Calculated properties

Ru2Sr3O7 (I4/mmm), (110) biaxial strain, ε = +2% | HISS | largest atomic spin magnetic moment: 1.312 μ_B
Au3V (P63/mmc) | HSE06 | largest atomic spin magnetic moment: 2.736 μ_B
Zn6Fe (Fm-3m) | GGA-PBEsol (remark: doubtful) | largest atomic spin magnetic moment: 1.215 μ_B
NiSeO3 (Pnma), -4.5% biaxial strain parallel to (001), zero out-of-plane strain | r²SCAN (remark: not the ground state) | largest atomic spin magnetic moment: 1.683 μ_B | E(ε) − E(0): 39.67 meV atom⁻¹ | mean in-plane stress σ∥ (positive = tensile): -14.44 GPa [expt.: unstrained NiSeO3 (Pnma): ordered moment 2.11 μB (for Ni, 2.3 K, neutron powder diffraction)]